{"compound": "h-boron nitride", "space_group": "P63/mmc, hexagonal", "system": "+1.6% axial strain in the [11-20] direction", "method": "LDA", "average volume per atom [Å³/atom]": 8.8, "lab value": "unstrained BN (P63/mmc): volume = 9.04 Å³/atom (diffraction)"}
{"compound": "trigonal Ag1 F1 In1 N1", "space_group": "P3m1, trigonal", "method": "PBE+D3(BJ)", "average volume per atom [Å³/atom]": 17.9}